Calculated properties

At the r2SCAN+D3(BJ) level, MgAl2H8 (space group P-3m1, trigonal) shows an enthalpy of formation of -0.08 eV per atom. In the lab, MgAl2H8 (P-3m1) shows a formation enthalpy of -80.33 kJ/mol (powder, Calvet microcalorimetry). At the PBE+SOC level, Ba3SrF4Cl4 (space group I4mm, tetragonal) (remark: doubtful: it includes the strain energy of another functional's geometry) shows an enthalpy of formation of -3.59 eV per atom. According to GGA-PBEsol, LaYNb2O8 (space group C2, monoclinic) has an enthalpy of formation of -3.27 eV per atom. At the PBE+D4 level, CsRbGa2S4 (space group C2) (remark: doubtful: it includes the strain energy of another functional's geometry) shows an enthalpy of formation of -1.11 eV per atom. At the PET-OMat-S (machine-learned potential) level, PbSn (space group Cm, monoclinic) shows an enthalpy of formation of 0.16 eV per atom. At the GGA-PBEsol level, rhombohedral GeSe shows an enthalpy of formation of -0.26 eV per atom. Experiment gives GeSe (Pnma) a formation enthalpy of -50.3 kJ/mol (298.15 K). According to GGA-PBE, CsRbLa2Si8 (space group C2, monoclinic) (remark: doubtful: it includes the strain energy of another functional's geometry) has an enthalpy of formation of -0.13 eV per atom. According to PET-OMAD-S (machine-learned potential), K2Au8SnGe3 (space group Fmm2, orthorhombic) has an enthalpy of formation of -0.14 eV per atom. At the GGA-PBE level, Zn2InAl3O8 (space group Cm, monoclinic) shows an enthalpy of formation of -2.23 eV per atom. At the LDA level, BaPbTiSnO6 (space group F-43m, cubic) shows an enthalpy of formation of -2.76 eV per atom. According to PBE+D3(BJ), a 2D sheet of BiSbSeTe2 (space group Pm, monoclinic) (1 ML) has an enthalpy of formation of -0.13 eV per atom. According to LDA, SbScSeTe2 (space group R3m, rhombohedral) has an enthalpy of formation of -0.80 eV per atom.